Calculated properties

Within r2SCAN+SOC, a (100) slab of TaWGe<sub>2</sub>Si<sub>2</sub> (roughly 8 angstroms thick, using the ordered phase's crystallographic axes) is found to have a density of states N(E) averaged over approximately E<sub>F</sub> ± 0.2 eV of 0.598 states/eV per atom. Within DFT (PBEsol), AgCu2Sn (space group Pmmn) is found to have a density of states N(E) averaged over approximately E<sub>F</sub> ± 0.2 eV of 0.258 states/eV per atom. The (100) surface of Cu2CdTiS4 (space group I-42m) (5.4 Å film) was studied in DFT (PBE), where its ionization potential equals 5.94 eV. Within HSE06 hybrid DFT, the (0 1 0) surface of MgZnO<sub>2</sub> (space group C2/m) (4.5 Å thick layer) (remark: doubtful: the step to a band edge, which was taken from another method's bands, may not hold here) is found to have a computed E<sub>g</sub> (direct) of 1.682 eV. Measurements on MgZnO2 (alloy, P63mc) find a band gap of 4.5 eV (film). Within DFT (PBEsol), the (10-10) surface of CuH (space group P63mc) (9.8 Å film) is found to have a surface energy γ of 0.57 J m⁻². A sheet of Mo2S3Se (space group P21/m) (2 layers) was studied in DFT-LDA, where its ionization potential equals 5.87 eV. Within PBE+D3(BJ), a two-dimensional crystal of W<sub>2</sub>MoS<sub>6</sub> (space group Cm) (3 ML) (remark: doubtful) is found to have an electron affinity (EA) of 4.01 eV. Within r2SCAN meta-GGA, the (11-20) surface of NaNbO<sub>3</sub> (space group R3c) (8.2 Å thick layer) is found to have an electron affinity (EA) of 4.16 eV. Within HSEsol, the (1 0 0) surface of TaVO<sub>5</sub> (space group Pmn2<sub>1</sub>) (3.8 Å thick layer) is found to have an electron affinity (EA) of 4.39 eV. The (0 0 1) surface of TiN (4.3 Å thick layer) was studied in PBE+rVV10L, where its density of states N(E) averaged over approximately E<sub>F</sub> ± 0.2 eV equals 0.589 states/eV per atom. Within DFT (PBE), a neutral missing Hf atom (V<sub>Hf</sub>) in HfTiSi<sub>4</sub> (space group F222) (36-atom simulation cell, with respect to the elemental phases) is found to have a formation energy of 3.69 eV. LiCuIn<sub>2</sub>Te<sub>4</sub> (space group I-4) (+2% biaxial strain in the (001) plane) was studied in DFT (PBEsol), where its a-axis length equals 6.379 Å and its lattice constant c equals 12.31 Å. The (0001) surface of Fe2O3 (space group R-3c) (4.4 Å film) was studied in DFT (PBEsol) (remark: doubtful), where its magnetic moment equals 0.25 μB per atom. Within DFT (PBEsol), InGa<sub>2</sub>Al<sub>3</sub>P<sub>3</sub>As<sub>3</sub> (space group Cm) is found to have a mean interatomic distance between gallium and its 4 nearest neighbouring atoms of 2.399 Å and a mean interatomic distance between indium and its 4 nearest neighbouring atoms of 2.563 Å. Within DFT (PBE), the (11-20) surface of Al<sub>2</sub>NP (space group P3m1) (3.5 Å thick layer) (remark: doubtful: it includes the strain energy of another functional's geometry) is found to have a surface energy γ of 0.36 J m⁻². Within DFT (PBEsol), Pb<sub>2</sub>SSe (space group Pmn2<sub>1</sub>) is found to have a lowest optical-branch frequency at the BZ center (negative for an imaginary mode) of 20.72 cm-1. Co2Ag2Al3 (space group Cm) was studied in SevenNet-l3i5 (machine-learned potential) (remark: without LO-TO splitting), where its highest-frequency Γ mode without LO–TO splitting equals 398 cm-1. The (100) surface of Cd2ZnSSe2 (space group I-4m2) (4.2 Å film) was studied in HSE06@PBE, where its ionization potential equals 6.32 eV. Bi substituting for Sn (site 1 of 3) in SiSn (space group P3m1) (1 in 12) was studied in r2SCAN meta-GGA (remark: doubtful), where its density of states N(E) averaged over approximately E<sub>F</sub> ± 0.4 eV equals 0.221 states/eV per atom. Within DFT (PBE), Pt7Au (space group Fm-3m) is found to have a density of states N(E) averaged over approximately E<sub>F</sub> ± 0.4 eV of 1.264 states/eV per atom. A neutral missing Sb atom (V<sub>Sb</sub>) (site 1 of 6) in Ga<sub>5</sub>AlSb<sub>6</sub> (space group P3m1) (calculated in a cell of 36 atoms) was studied in PBE+D4 (remark: doubtful), where its total spin moment per cell equals 0.000 μB and its largest single-site spin moment (m<sub>max</sub>) equals 0.000 μB. Within r2SCAN meta-GGA, a neutral missing Cu atom (V<sub>Cu</sub>) in CuGaGe<sub>2</sub>O<sub>6</sub> (space group R3) (40-atom simulation cell, with respect to the elemental phases) (remark: doubtful: it includes the strain energy of another functional's geometry) is found to have a formation energy of -1.07 eV. FeCo (space group Cmmm) was studied in EAM (force field), where its volume equals 11.4 A^3/atom. In the lab, FeCo (Pm-3m) shows a volume of 11.66 Å³/atom (diffraction). CsKAgInBr<sub>6</sub> (space group F-43m) was studied in r2SCAN meta-GGA, where its highest phonon frequency at q = 0 for the cell used in the calculation equals 180.4 cm-1. Ge substituting for P (Ge<sub>P</sub>) in Pt<sub>5</sub>InP (space group P4/mmm) (1 in every 4 substituted) was studied in DFT (PBE), where its a-axis length equals 4.007 Å, its lattice constant c equals 7.098 Å, its avg. dopant–NN distance (8 neighbors) equals 2.522 Å and its relative change in volume per atom equals 0.938 %. Ta substituting for Zr (Ta<sub>Zr</sub>) in cubic Laves phase ZrFe<sub>2</sub> (with 25% tantalum) was studied in DFT (PBEsol), where its density of states N(E) averaged over approximately E<sub>F</sub> ± 0.4 eV equals 1.031 states/eV per atom, its degree of spin polarisation around E<sub>F</sub> equals -15.87 %, its total spin moment per cell equals 11.71 μB and its largest single-site spin moment (m<sub>max</sub>) equals 1.694 μB. Within DFT (PBE), the (11-20) surface of alpha-LiAlO<sub>2</sub> (space group R-3m) (7.0 Å thick layer) is found to have an ionization potential of 5.73 eV. Within DFT (PBEsol), the (0 0 1) surface of rock salt MgS (space group Fm-3m) (15.5 Å thick layer) is found to have a surface energy γ of 0.50 J m⁻². A (100) film of CoNi3Si4 (about 8 Å thick (on the ordered crystal's own axes), with Sn for the outermost Si) was studied in PW91, where its density of states N(E) averaged over approximately E<sub>F</sub> ± 0.2 eV equals 0.390 states/eV per atom. Within r2SCAN meta-GGA, the (1 1 0) surface of thorite (ThSiO<sub>4</sub>) (7.6 Å thick layer) is found to have an electron affinity (EA) of 2.62 eV. A neutral missing Nb atom (V<sub>Nb</sub>) in NbCo<sub>2</sub>Al (space group P4/mmm) (32-atom simulation cell, with respect to the elemental phases) was studied in MACE-MPA-0 (machine-learned potential), where its formation energy equals 2.36 eV. Within r2SCAN meta-GGA, Sn2Si3Ge5 (space group Cm) is found to have a density of states N(E) averaged over approximately E<sub>F</sub> ± 0.4 eV of 0.058 states/eV per atom.